DFT results

As measured, Pd3Tl2Se2 (R-3m) has a = 5.774, c = 14.781 Å (diffraction). r2SCAN gives rhombohedral Pd3Tl2Se2 (space group R-3m) a unit cell dimension a of 5.848 Å and a c lattice constant of 15.07 Å. PET-MAD-S 1.6 (machine-learned potential) predicts that tetragonal Ti4Nb4Zn (space group I4/mmm) has a single-crystal elastic constant C44 of 37.06 GPa, a Hill-averaged Poisson ratio of 0.382, a speed of sound (longitudinal, polycrystalline) of 4.925 km/s, a transverse elastic wave velocity in the polycrystal of 2.156 km/s and a Debye temperature (elastic) of 281.0 K.